First-principles data

formula, symmetry, system, functional, remark, result, observed
4H-ZnS, P63mc, -0.8% biaxial strain in the (0001) plane, Stillinger-Weber (force field), without LO-TO splitting, highest optical phonon frequency at Γ 478 cm^-1, unstrained ZnS (F-43m): highest zone-centre phonon 276.9 cm⁻¹ (inelastic neutron scattering at room temperature)
beta-NTa2, -, uniaxial strain ε = +1.2% along [0001], GGA-PBE, -, a 5.295 Å; cell parameter along the c axis 5.021 Å; density 15.36 g/cm³; mean nearest-neighbour distance 2.161 Å; shortest Ta–X distance (X in the first shell) 2.157 Å; longest Ta–X distance (X = first-shell neighbor) 2.175 Å, "unstrained NTa2 (hexagonal, P63/mmc): density 15600 kg/m³, or 15.6 g/cm³; unstrained NTa2 (β, P-31m): a = 5.285, c = 4.919 Å"
hexagonal ordered Si0.5Ge0.5, P6_3/mmc, -, GGA-PBEsol, -, DOS near E_F (about ±0.2 eV) 0.367 states/eV per atom; average band velocity magnitude at E_F 11.06 10⁵ m/s; ΔE relative to C2/m 255.4 meV per atom, -
YMnSi, P4/nmm, -, GGA-PBEsol, -, magnetization M 0.61 μB/atom, -
trigonal ordered In0.75Ga0.25Te, P3m1, "+2% equibiaxial strain in (0001), other strain components zero", PBE+D3(BJ), -, "energy relative to the unstrained structure 5.254 meV per atom; average in-plane normal stress (+ tensile, − compressive) 1.218 GPa", -
tetragonal BrClTi, P4/nmm, -, DFT-LDA, -, largest single-site spin moment (m_max) 1.851 Bohr magnetons, -
O2Ta, -, freestanding sheet, PBE+U, -, DOS near E_F (about ±0.2 eV) 0.915 states/eV per atom, -
trigonal NiO3Zn2, P-3m1, -2% (0001) biaxial strain, r2SCAN+rVV10, -, "largest single-site spin moment (m_max) 1.625 Bohr magnetons; energy relative to the unstrained structure 8.287 meV per atom; average in-plane normal stress (+ tensile, − compressive) -7.187 GPa", -
cubic EuGa3Zn, Pm-3m, -, PBE+U, -, a 6.767 Å, -
tetragonal Ni3Pt3Sb2, P-4m2, -, GGA-PBEsol, -, a 3.851 Å; cell parameter along the c axis 7.851 Å; density 14.33 g/cm³; mean nearest-neighbour distance 2.697 Å, -
trigonal ClCo2P, P3m1, -, PET-OMat-S (machine-learned potential), without LO-TO splitting, highest optical phonon frequency at Γ 428 cm^-1, -
AgSn, P3m1, -, r2SCAN+D3(BJ), doubtful: it includes the strain energy of another functional's geometry, formation energy per atom 0.17 eV per atom, -
hcp Co, P6_3/mmc, -, r2SCAN meta-GGA, -, magnetization M 1.76 μB/atom, saturation moment per atom 1.71 μB
LaBi2FeO6, R3, at 20 GPa, GGA-PBEsol, -, a 5.786 Å; cell parameter along the c axis 12.96 Å; density 9.392 g/cm³; mean nearest-neighbour distance 2.062 Å, -
zinc-blende BP, F-43m, -, GGA-PBE, -, volume 11.8 Å^3/atom, volume 11.77 Å³/atom (diffraction)
hexagonal TeZn, P6_3mc, -0.5% (0001) biaxial strain, GGA-PBE, -, lowest zone-center optical phonon frequency (negative if imaginary) 44.17 cm^-1, -